First-principles data

HSEsol run on Pb2MnO4 [P-421c] finished: mean atomic volume = 14.7 Å³/atom; vs lab value: volume = 14.98 Å³/atom (diffraction)
DFT (PBE) run on AgCd2GaS4 [Pmn21] finished: mean atomic volume = 24.1 Å³/atom; vs lab value: volume = 23.30 Å³/atom (293 K, diffraction)
HSEsol run on Ho1 Ir1 [Pm-3m, #221] finished: mean atomic volume = 18.9 Å³/atom; vs lab value: volume = 19.36 Å³/atom (diffraction)
revPBE run on Ga4 S7 Sn1 [Pc, #7] finished: mean atomic volume = 25.6 Å³/atom; vs lab value: volume = 22.91 Å³/atom (293 K, diffraction)